With PBEsol, we obtain for In2AlN3 [I-4m2] (+2.4% uniaxial strain along [001]) a cell volume per atom of 13.7 Å3/atom.

Calculations on MgZn2SeTe2 [I-4m2, no. 119] with PBEsol yield a cell volume per atom of 27.7 Å3/atom.

With SevenNet-l3i5 (machine-learned potential), we obtain for B20 PtAl [P213] a cell volume per atom of 14.9 Å3/atom.

With PET-OMat-S (machine-learned potential), we obtain for B2 TiRu ((110)-plane biaxial strain: +2%) a cell volume per atom of 15.0 Å3/atom. Experimentally, unstrained TiRu (Pm-3m) has a volume of 14.47 Å³/atom (diffraction).